crystal & symmetry & functional & result & expt. \\
\hline
C4H5EuN2O7S & P21/c & r2SCAN+rVV10 & B/G 2.11; longitudinal speed of sound 4.47 km s⁻¹; transverse acoustic velocity 2.41 km s⁻¹; mean sound speed 2.69 km s⁻¹; θ$_{Debye}$ 366 K; glass limit of κ$_{lat}$ 1.1 W m⁻¹ K⁻¹ & - \\
VCo$_{4}$Al$_{5}$ & P4/mmm & r2SCAN & average QTAIM charge of V 0.21 e; average QTAIM charge of Co -2.15 e; average QTAIM charge of Al 1.68 e & - \\
CdInCrO$_{4}$ & Imma & r2SCAN+U & electron effective mass 0.32 mₑ & - \\
Ti5Mn & P4/mmm & r2SCAN & Im ε$_{inter}$ at ħω = 3 eV 21; Im ε$_{inter}$ at ħω = 5 eV 7.4 & - \\
HfPd4Au5 & P-1 & r2SCAN & maximum ρλ over the transport axes 22.7 ×10⁻¹⁶ Ω m² & - \\
InIrSe$_{3}$ & C2/m & HSE06 & theoretical electronic band gap 0.73 eV & - \\
Zr$_{12}$AuAl$_{3}$ & P4/mmm & r2SCAN & average QTAIM charge of Zr 0.51 e; average QTAIM charge of Au -2.27 e; average QTAIM charge of Al -1.27 e & - \\
MgMoO4 & Cmcm & HSE06 & theoretical minimum direct band gap 5.48 eV; theoretical band gap with SOC 5.43 eV & MgMoO4 (C2/m): optical gap = 4.97 eV (the energy at which the edge's Urbach tails converge, from 100 to 500 K, by optical absorption, on a single crystal), band gap = 4.97 eV (single crystal, optical absorption edge) \\
pseudobrookite CoTi$_{2}$O$_{5}$ & - & r2SCAN+U & B/G 2.67; longitudinal speed of sound 8.15 km s⁻¹; transverse acoustic velocity 4.07 km s⁻¹; mean sound speed 4.57 km s⁻¹; θ$_{Debye}$ 603 K; glass limit of κ$_{lat}$ 1.8 W m⁻¹ K⁻¹ & - \\
Mn$_{4}$FeGe & Cmmm & r2SCAN & bulk elastic modulus 105 GPa & - \\
LaNi$_{2}$Sn & Pmma & r2SCAN & volume per atom 19.8 Å³/atom & - \\
Cu$_{2}$CdCl$_{4}$ & P$\bar{4}$2m & r2SCAN & Cu–Cl nearest-neighbor distance 2.32 Å; Cd–Cl nearest-neighbor distance 2.49 Å & - \\
Ba$_{2}$SrAu$_{6}$ & P6/mmm & r2SCAN & average QTAIM charge of Ba 1.37 e; average QTAIM charge of Sr 1.49 e; average QTAIM charge of Au -0.71 e & - \\
HfZrSnC & P6$_{3}$mc & r2SCAN & mean Bader basin volume V$_{Bader}$ of Hf 13.8 Å3; mean Bader basin volume V$_{Bader}$ of Zr 14.2 Å3; mean Bader basin volume V$_{Bader}$ of Sn 28.2 Å3; mean Bader basin volume V$_{Bader}$ of C 14.6 Å3 & - \\
Ca2PbUS6 & R3 & r2SCAN shifted to the HSE06 gap with spin–orbit coupling & refractive index at 589 nm (E ⊥ c) 3.27; n (E ∥ c, λ = 589 nm) 3.22 & - \\
Sr$_{2}$PdRhO$_{6}$ & C2/m & r2SCAN & net magnetic moment μ 0.00 μ_B/atom & - \\